## Th2CN (P4/mmm), no spin
r²SCAN results
formation energy: -1.09 eV per atom

## Na₃AgSe₂ (Ibam)
r²SCAN results
formation energy: -0.96 eV per atom

## Sm₂(CN₂)₃ (R-3c), spin-unpolarized
r2SCAN+rVV10 results
volume: 17.3 Å³ per atom

## MgBeSn₂P₄ (I-4), Sb_{Sn} defect
r2SCAN, against HSE06's band edges results
defect's donor level, below the conduction-band bottom: 0.70 eV
defect's acceptor level, above the valence-band top: 1.59 eV
defect's deepest level, from the nearer band edge: 0.70 eV
peak of the defect's emission: 0.92 eV
defect's classical barrier to capture: 0.85 eV

## Pd₂₀Sb₇ (R-3), (3-1-21) face
r2SCAN+rVV10 results
surface energy: 1.58 J/m²

## RuOs (P-6m2)
r²SCAN results
bulk modulus: 386 GPa

## Ag₂InTe₃ (Cc)
r2SCAN+rVV10 results
remark: with most of the surface rearranged
elongation of the equilibrium shape: 1.05
flatness of the equilibrium shape: 1.013
mean surface energy of the equilibrium shape: 0.40 J/m²
formation energy of a 5 nm particle: -0.082 eV per atom
sphericity of the equilibrium shape: 0.96

## monoclinic Nb₆C₅
r²SCAN results
density: 7.70 g/cm³
energy above competing phases: 54 meV/atom
cohesive energy: 7.62 eV/atom
states at Fermi level: 0.35 per eV per atom

## Gd3Pd6Al2 (Im-3m), (100) surface
r²SCAN results
surface energy: 1.40 J/m²

## Li₂NiO₂ (P-3m1)
r2SCAN+U results
largest atomic moment: 1.69 μB
magnetisation: 0.00 T
lead of parallel spins over the best other order: -1 meV per magnetic atom

## CrMo₇S₁₆ (P-6m2)
r2SCAN+rVV10 results
magnetic moment: 0.00 μB per atom

## Ag₄In₃Ga(SeO₄)₈ (C2/m), (31-1) face
r²SCAN results
surface energy: 0.39 J/m²

## HfNF (P2₁/c)
G0W0 from r2SCAN results
theoretical excess of the least direct gap over the band gap by G0W0, before the exciton: 0.48 eV

## GdBO3 (C2/c)
r²SCAN results
volume: 11.3 Å³ per atom
expt.: volume = 11.34 Å³/atom (293 K, diffraction)

## Sb₂OF₈ (C2/c)
DD-RSH-CAM with spin-orbit coupling results
theoretical excess of the least direct gap over the band gap by DD-RSH-CAM: 0.02 eV

## Ca₃PdN (Pm-3m), (210) face
r2SCAN+rVV10 results
surface energy: 0.96 J/m²